* ThTeO4 [Pbcn]: r2SCAN+D4 volume 14 Å³ per atom
* PdLa [Cmcm]: r²SCAN volume 26 Å³ per atom
* maricite-type VMgAgO4: r²SCAN volume 12 Å³ per atom
* Cu4BaS3 [P4/mmm]: r²SCAN volume 17 Å³ per atom [experimental value: Cu4BaS3 (Cmcm): volume 18.24 Å³/atom (diffraction)]
* NiW10C10 [P3m1]: r²SCAN volume 11 Å³ per atom
* VCrSi4 [P6422]: r²SCAN volume 12 Å³ per atom
* AuBaSi [P2_13]: r²SCAN volume 26 Å³ per atom
* MgErNaCl6 [C2]: r2SCAN+rVV10 volume 26 Å³ per atom
* BaNaHO [P4/mmm]: r²SCAN volume 19 Å³ per atom
* Rb2LiLuCl6 [I4/m]: r2SCAN+rVV10 volume 26 Å³ per atom
* Pb2K2S3 [I2_13]: r²SCAN volume 32 Å³ per atom
* K2MoO4 (potassium molybdate) [C2/m]: r²SCAN volume 18 Å³ per atom [experimental value: volume 18.21 Å³/atom (diffraction)]